[HISS] AlLaSe2 (space group No. 31): theoretical Eg = 1.84 eV
[DD-RSH-CAM] CsAsF4 (space group No. 5): theoretical Eg = 9.29 eV
[HSE06] Cd5HgSe4Te2 (space group P3m1): theoretical Eg = 0.55 eV
[r²SCAN0] Mg2Si (space group Fm-3m), +3% biaxial strain in the (110) plane: theoretical Eg = 1.15 eV; vs expt.: unstrained Mg2Si (Fm-3m): band gap 0.77 eV (extrapolated to 0 K)
[HSE06] GeSc4STe6 (space group No. 164): theoretical Eg = 0.59 eV
[HSE06] Sn4CuPd2 (space group No. 166), [0001]–[1-100] shear strain: +5.4%: theoretical Eg = 0.00 eV
[SG4] Ti2Rh (space group I4/mmm), -2.4% biaxial strain in the (001) plane: theoretical Eg = 0.00 eV; vs expt.: unstrained Ti2Rh (phase not stated): band gap 0 eV (a metal, no gap)
[evGW0@r²SCAN] Sb2O3 (space group P21/c), -3.6% biaxial strain in the (010) plane: theoretical Eg = 3.43 eV; vs expt.: unstrained Sb2O3 (phase not stated): band gap 4.2 eV
[PBEsol] ordered Sc0.2In0.6Ga0.2N (space group No. 160), -0.75% (0001) biaxial strain: theoretical Eg = 0.47 eV
[HSEsol] In3Ag4Cu (space group No. 187), lattice parameters set to AuAg4In3 values: theoretical Eg = 0.00 eV
[LDA] AlGa3SbAs3 (space group Pm) (remark: doubtful: the gap is so narrow that the bands may be crossed or inverted): theoretical Eg = 0.04 eV
[DD-RSH-CAM] InTaO4 (space group Cmmm), -1% uniaxial strain along [100]: theoretical Eg = 5.10 eV
[HSE06] CaAu2In (space group P4/mmm): theoretical Eg = 0.00 eV
[HSE06] BiMgBaF (space group No. 129), -1% (001) biaxial strain: theoretical Eg = 1.53 eV; vs expt.: unstrained BiMgBaF (LaOAgS-type (1111) tetragonal, P4/nmm): band gap 0.9 eV (powder, diffuse reflectance)
[r2SCAN] TlLi2AsI6 (space group No. 148), uniaxial strain ∥ [0001]: +2%, transverse dimensions constant: theoretical Eg = 2.24 eV
[GW (G0W0 from r²SCAN)] CuBC4N4 (space group No. 215): theoretical Eg = 5.17 eV
[PBEsol0] ordered MgAu2Se1.5S2.5 (space group No. 1): theoretical Eg = 1.83 eV
[PBEsol+D3] CdHgMgS3 (space group No. 44), lattice parameters set to MgHgZnS3 values: theoretical Eg = 1.09 eV
[WC] ordered In0.25Ga0.25Al0.5N (space group No. 111), +2% (001) biaxial strain: theoretical Eg = 1.81 eV
[HSE06] AlGa3GeO8 (space group Cm): theoretical Eg = 4.60 eV
[DD-r²SCANH] OsCs2O2F4 (space group No. 12), uniaxially strained by -2.4% along [001]: theoretical Eg = 5.58 eV
[HISS+SOC] PtBaAs2 (space group No. 10): theoretical Eg = 0.00 eV
[HSEsol] Bi3GaIn2 (space group No. 119), lattice parameters set to In2GaSb3 values: theoretical Eg = 0.00 eV
[GW (G0W0 from PBEsol)] C2F4S2 (space group P21/c): theoretical Eg = 5.93 eV